Calculated properties

AgPtRhO4 (space group Imma) | DFT (r2SCAN) | K$_{0}$: 167 GPa
Ba$_{10}$PtV$_{6}$O$_{24}$ (space group P$\bar{3}$) | r2SCAN+U | K$_{0}$: 60 GPa
Cs2SnGeTe4 (space group P21/c) | r2SCAN+rVV10 | K$_{0}$: 14 GPa
Al$_{7}$O$_{3}$N$_{5}$ (space group R3m) | DFT (r2SCAN) | K$_{0}$: 212 GPa
MgGaSiAs$_{3}$ (space group Cc) | r2SCAN+rVV10 | K$_{0}$: 69 GPa
TiW3 (space group Immm) | DFT (r2SCAN) | K$_{0}$: 256 GPa
Ru$_{4}$Nb$_{10}$O$_{7}$ (space group P4/mmm) | DFT (r2SCAN) | K$_{0}$: 248 GPa
Ba$_{2}$Au$_{3}$Zn (space group Fmmm) | DFT (r2SCAN) | K$_{0}$: 47 GPa
Sc$_{2}$PbC (space group R$\bar{3}$m) | DFT-PBEsol | K$_{0}$: 93 GPa
Li$_{2}$Ni$_{9}$Si$_{3}$O$_{16}$ (space group Cm) | DFT (r2SCAN) | K$_{0}$: 197 GPa
Ba$_{4}$ZrSb$_{4}$ (space group P$\bar{1}$) | DFT (r2SCAN) | K$_{0}$: 27 GPa
Pb2MgMoO6 (space group Fm-3m) | r2SCAN+U | K$_{0}$: 146 GPa
VSi2 (space group F222) | DFT (r2SCAN) | K$_{0}$: 188 GPa [measured: VSi2 (P6222): bulk modulus 167.2 GPa (single crystal, Hill average of measured single-crystal elastic constants)]
HfTiNb$_{2}$O$_{6}$N$_{2}$ (space group P$\bar{1}$) | DFT (r2SCAN) | K$_{0}$: 227 GPa
GdMgRuB$_{6}$ (space group P2/m) | DFT (r2SCAN) | K$_{0}$: 196 GPa
MgGa$_{2}$SiN$_{4}$ (space group Pmn2$_{1}$) | DFT (r2SCAN) | K$_{0}$: 193 GPa